C54 titanium disilicide (001) (Fddd, orthorhombic), 10.6 Å film | PBEsol | average nearest-neighbor distance 2.518 angstrom | distance between the top and bottom atomic planes of the slab 8.543 angstrom | minimum atomic pair distance r_min 2.496 angstrom
LuPd₃ (Pm3̄m, cubic), point defect Ti_Lu, 25% Ti | r2SCAN+SOC (remark: doubtful) | D(E) averaged from about 0.4 eV below to about 0.4 eV above E_F 0.388 states/eV per atom
AlInS₃ (R3c, rhombohedral) | PBEsol | formation energy from the elements -0.83 eV atom⁻¹
Au₃W₅ (Im3̄m, cubic) | r2SCAN (remark: doubtful: the cell and its end members may not have kept one structure) | ΔH_mix from the Im3̄m end members W and Au 698.2 meV/atom
CsH₂Rb (112̄0) (R3̄m, rhombohedral), 8.8 Å film | PBE+D3(BJ) | IP 2.73 eV
VNi2, (001) film, about 8 Å thick, with Pt for the outermost Ni | r2SCAN | work function Φ 5.15 eV
tetradymite (Bi₂STe₂) (R3̄m, rhombohedral), two-dimensional crystal, 1 layer | HSE06 | calculated E_g^dir 1.752 eV; vs expt.: bulk Bi2STe2 (R-3m): band gap = 0.22 eV (polycrystal, from the Seebeck coefficient against temperature)
PdBiSb (P-1), (110) surface, 9.4 Å film | LDA | D(E) averaged from about 0.2 eV below to about 0.2 eV above E_F 0.518 states/eV per atom
titanium monosilicide (110) (Fm3̄m, cubic), 7.2 Å film | PBE | D(E) averaged from about 0.2 eV below to about 0.2 eV above E_F 0.929 states/eV per atom
HfS₈Sn₂Ti (P3m1, trigonal), neutral point defect S_Sn (site 2 of 2), 36-atom cell | HSEsol | calculated maximum gap around the Fermi energy 1.131 eV | calculated ε(lowest unoccupied) − ε(highest occupied) 1.131 eV
Ge₂Si₄Ti₃ (C222, orthorhombic) | SevenNet-l3i5 (machine-learned potential) | V/N 14.8 A^3/atom
Ru2Co3Si5 (P4/mmm), neutral Si vacancy (site 1 of 3), 40-atom cell | r2SCAN | D(E) averaged from about 0.4 eV below to about 0.4 eV above E_F 0.250 states/eV per atom | DOS spin polarization near E_F 20.17 % | total spin moment per cell 9.69 μB | maximum local spin moment 0.970 μB
LaSbTe (P4/nmm), (100) surface, 10.9 Å film | PBEsol | average nearest-neighbor distance 3.108 angstrom | distance between the top and bottom atomic planes of the slab 8.943 angstrom | minimum atomic pair distance r_min 3.006 angstrom
Si2N2O, (010) film, about 8 Å thick, with Sb for the outermost N | HSE06@PBE | calculated E_g^dir 2.183 eV
C₅Ta₄Zr (I4/m, tetragonal) | PBE | D(E) averaged from about 0.4 eV below to about 0.4 eV above E_F 0.299 states/eV per atom
CoNiSi2 (P4/mmm) | r2SCAN+rVV10 (remark: doubtful: it includes the strain energy of another functional's geometry) | formation energy from the elements -0.31 eV atom⁻¹
AsBiNi₂ (P6̄m2, hexagonal) | LDA (remark: doubtful: it includes the strain energy of another functional's geometry) | formation energy from the elements -0.15 eV atom⁻¹
ferroelectric orthorhombic hafnium oxide (100), 10.5 Å film | rev-vdW-DF2 (remark: doubtful: it includes the strain energy of another functional's geometry) | surface energy per unit area 1.67 J m-2
Ag₃Au₂In₄Sn (Amm2, orthorhombic) | PET-OMAD-S (machine-learned potential) | formation energy from the elements -0.03 eV atom⁻¹
ILuPTl, two-dimensional crystal | HSE06 | calculated maximum gap around the Fermi energy 2.916 eV | calculated ε(lowest unoccupied) − ε(highest occupied) 2.916 eV
BiGaO₃ (R32, rhombohedral) | PBEsol | formation energy from the elements -1.41 eV atom⁻¹
Pb₃SnTe₄ (Pm3̄m, cubic) | HSE06 (remark: doubtful: it includes the strain energy of another functional's geometry) | mixing enthalpy with respect to Fm3̄m SnTe and Fm3̄m PbTe 5.013 meV/atom
LiN₃Si₂, slab model of the (110) surface, about 9 Å thick (on the ordered crystal's own axes), with Na for the outermost Li | PBE | average nearest-neighbor distance 1.787 angstrom | thickness between the outermost atoms 8.743 angstrom | distance from a substituted site to the nearest host atom in the film 2.399 angstrom
AsSbSiZn (R3m, rhombohedral), neutral point defect Si_As, 28-atom cell | optB88-vdW | D(E) averaged from about 0.4 eV below to about 0.4 eV above E_F 0.140 states/eV per atom